| compound | space group | case | theory | remark | result | expt. |
|---|---|---|---|---|---|---|
| MnCoSi | Pnma | (010) surface, 5.3 Å film | r²SCAN | - | net magnetization 1.47 μ_B/atom | - |
| rhombohedral Sb | R-3m | (0001) surface, 11.0 Å film | LDA | doubtful: the k-mesh, or the interpolation on it, may be too coarse | electron work function 4.64 eV | Sb (rhombohedral, R-3m): work function = 4.55 eV |
| LiO4I | I4_1/a, tetragonal | sheet, 5 monolayers | PBE+D3(BJ) | - | electron affinity (EA) 6.85 eV | - |
| NbMo2ReS8 | Pm | sheet, 2 layers | PBE+D3(BJ) | doubtful | ionization energy 5.18 eV | - |
| Ge2As2Te5 | P-3m1, trigonal | neutral vacancy on the As sublattice, 36-atom supercell | vdW-DF | - | calculated largest Eg near the Fermi energy 0.381 eV; calculated E_LUMO − E_HOMO 0.000 eV | - |
| P-AuBr | - | Pb-on-Au substitution, -1.6% (001) epitaxial strain, dopant fraction 1/16 | LDA | doubtful | net μ_spin per cell 0.243 Bohr magnetons; highest spin moment of any atom 0.034 Bohr magnetons | - |
| MoWS4 | C2/m | sheet, 2 layers | PBE+D3(BJ) | - | calculated energy band gap 1.23 eV | MoWS4 (alloy, P63/mmc): band gap = 2.2 eV (1 layer, 300 K, scanning tunnelling spectroscopy) |
| Ga2Al3Sb5 | Cm, monoclinic | - | PBEsol | doubtful: it relaxed to a cell whose proportions differ from the given one's by over 8% | enthalpy of formation -0.13 eV/atom | - |
| GeSb2Se2Te2 | R3m | - | r²SCAN+rVV10 | doubtful: it includes the strain energy of another functional's geometry | enthalpy of formation -0.13 eV/atom | - |
| FeB | I4_1/amd, tetragonal | (110) slab, film thickness 6.2 Å | r²SCAN | - | near-Fermi-level density of states (DOS, window half-width ≈ 0.2 eV) 0.502 states/eV per atom; spin polarisation of the electronic states near the Fermi level -41.50 %; highest spin moment of any atom 2.190 Bohr magnetons | - |
| defect stannite ZnIn2Se4 | - | (101) slab, film thickness 15.3 Å | HSE06@PBE | - | ionization energy 6.42 eV | - |
| Al4As3Sb | R3m, rhombohedral | - | PET-MAD-S 1.6+D3(BJ) (machine-learned potential) | - | atomic volume 24.1 Å³/atom | - |
| Mg2CdHgTe4 | Pm, monoclinic | neutral vacancy on the Mg sublattice (site 1 of 2), 32-atom host supercell, chemical potentials taken from the elemental phases | MS2 | doubtful: it includes the strain energy of another functional's geometry | E_form 3.93 eV | - |
| RuNbO4 | Cmmm, orthorhombic | (100) slab, film thickness 13.0 Å | PBEsol | - | specific surface energy 1.11 J m⁻² | - |
| Al5P4As | I-4m2, tetragonal | Sb-on-P substitution (site 1 of 2), 1 out of 12 | mBJ | - | calculated largest Eg near the Fermi energy 2.137 eV; calculated E_LUMO − E_HOMO 2.137 eV | - |
| LiAg2 | P-3m1, trigonal | neutral Li-on-Ag antisite, 27-atom supercell | PBE | doubtful | near-Fermi-level density of states (DOS, window half-width ≈ 0.4 eV) 0.308 states/eV per atom | - |